{"compound": "delta-MoN", "space_group": "P63mc", "method": "GGA-PBE", "volume [Å³/atom]": 10, "experiment": "volume 10.01 Å³/atom (diffraction)"}
{"compound": "Mn4Fe8GeSi3", "space_group": "R3m, no. 160", "method": "GGA-PBE", "lattice constant a [Å]": 3.966, "lattice constant c [Å]": 38.92}
{"compound": "GeTe", "space_group": "P63/mmc", "method": "PET-OMAD-S (machine-learned potential)", "volume [Å³/atom]": 26, "experiment": "GeTe (Fm-3m): volume 27.27 Å³/atom (diffraction)"}
{"compound": "VNbTa2Si2", "space_group": "Amm2, no. 38", "system": "at p = 6 GPa", "method": "LDA", "lattice constant a [Å]": 4.331, "lattice constant b [Å]": 3.339, "lattice constant c [Å]": 12.07, "density [g/cm³]": 10.69, "mean distance to the nearest neighbour [Å]": 2.517}
{"compound": "AgCuCl2", "space_group": "P3m1, no. 156", "system": "at p = 6 GPa", "method": "GGA-PBE", "lattice constant a [Å]": 3.579, "lattice constant c [Å]": 7.193, "density [g/cm³]": 5.044, "mean distance to the nearest neighbour [Å]": 2.274, "shortest distance from Cu to its first shell of neighbours [Å]": 2.183, "longest distance from Cu to its first shell of neighbours [Å]": 2.308}
{"compound": "ScSi2TaO8", "space_group": "I-4, no. 82", "method": "MACE-MPA-0 (machine-learned potential)", "bulk modulus [GPa]": 213}
{"compound": "HgMnS2", "space_group": "P3m1", "system": "on the lattice of HgZnS2", "method": "HSE03", "net moment [μB/atom]": 1.2}
{"compound": "palladium(II) bromide", "system": "atomically thin sheet", "method": "GGA-PBEsol", "mean distance to the nearest neighbour [Å]": 2.601, "height between the outermost atoms [Å]": 2.900, "lattice constant a [Å]": 3.740, "mean distance from the Pd site to its 6 nearest neighbours [Å]": 2.601}
{"compound": "Ba2ZrTiO6", "space_group": "Fm-3m, no. 225", "method": "LDA", "lattice constant a [Å]": 8.104, "density [g/cm³]": 6.362, "mean distance to the nearest neighbour [Å]": 2.158}
{"compound": "ordered Hf0.5Ti0.5Se2", "space_group": "Pmmn, no. 59", "system": "at p = 5 GPa", "method": "r²SCAN", "calculated band gap [eV]": 0.0}
{"compound": "CoNi4Si10", "space_group": "R-3m", "system": "+1.2% biaxial strain in the (0001) plane", "method": "LDA", "lattice constant a [Å]": 3.817, "lattice constant c [Å]": 45.88, "density [g/cm³]": 4.944, "mean distance to the nearest neighbour [Å]": 2.297, "shortest distance from Ni to its first shell of neighbours [Å]": 2.294, "longest distance from Ni to its first shell of neighbours [Å]": 2.354}
{"compound": "NiAgSn8", "space_group": "C222, no. 21", "method": "GGA-PBEsol", "calculated band gap [eV]": 0.0}
{"compound": "Sr2HfRuO6", "space_group": "P4/mmm, no. 123", "method": "SevenNet-0 (machine-learned potential)", "elastic constant C44 [GPa]": 59.15, "Poisson's ratio (Hill average)": 0.305, "longitudinal speed of sound in a polycrystal [km/s]": 6.075, "transverse speed of sound in a polycrystal [km/s]": 3.219, "elastic Debye temperature [K]": 450.6}
{"compound": "GaSc5N6", "space_group": "P-6m2, no. 187", "method": "HSE", "calculated band gap [eV]": 2.1}
{"compound": "CoNbS4", "space_group": "P-6m2", "method": "LDA", "remark": "doubtful: it includes the strain energy of another functional's geometry", "energy of formation [eV/atom]": -0.8}
{"compound": "AlIn3Sb2Bi2", "space_group": "Fmm2, no. 42", "system": "uniaxial strain ∥ [010]: +2%", "method": "GGA-PBE", "lattice constant a [Å]": 9.575, "lattice constant b [Å]": 9.874, "lattice constant c [Å]": 10.05, "density [g/cm³]": 7.219, "mean distance to the nearest neighbour [Å]": 2.954, "shortest distance from Al to its first shell of neighbours [Å]": 2.843}
{"compound": "sodium tetrahydroxyborate", "space_group": "P21/c, no. 14", "system": "at p = 1 GPa", "method": "PBE+D3(BJ)", "mean electron mass [m_e]": 0.54}
{"compound": "ScInB2O6", "space_group": "R-3, no. 148", "method": "GGA-PBEsol", "lattice constant a [Å]": 4.813, "lattice constant c [Å]": 15.31, "density [g/cm³]": 4.499, "mean distance to the nearest neighbour [Å]": 1.536, "shortest distance from In to its first shell of neighbours [Å]": 2.179, "longest distance from In to its first shell of neighbours [Å]": 2.179}
{"compound": "hafnium silicon selenide", "space_group": "P4/nmm, no. 129", "method": "GGA-PBEsol", "remark": "without LO-TO splitting", "top optical phonon [cm-1]": 336}
{"compound": "perovskite rubidium manganese fluoride", "method": "CHGNet 0.3.0 (machine-learned potential)", "volume [Å³/atom]": 16}
{"compound": "Ni4SiGe3", "space_group": "Pm", "system": "+1% biaxial strain in the (100) plane", "method": "GGA-PBE", "density of states within about 0.2 eV of the Fermi level [states/eV per atom]": 0.284, "mean in-plane stress, positive in tension [GPa]": 1.831}
{"compound": "lanthanum niobate", "space_group": "Pmc21, no. 26", "method": "GGA-PBE", "density [g/cm³]": 5.838, "mean distance to the nearest neighbour [Å]": 2.050, "lattice constant a [Å]": 5.483, "lattice constant b [Å]": 5.583, "lattice constant c [Å]": 5.497, "mean distance from the La site to its 7 nearest neighbours [Å]": 2.511, "experiment": "LaNbO4 (monoclinic, C2/c): density 5.906 g/cm³ (powder, X-ray density, XRD unit cell)"}
{"compound": "ordered Ga0.2Al0.8P", "space_group": "Cm, no. 8", "method": "MACE-MPA-0 (machine-learned potential)", "volume [Å³/atom]": 21}
{"compound": "MnPbF6", "space_group": "P4/mmm, no. 123", "method": "GGA-PBE", "net moment [μB/atom]": 0.5}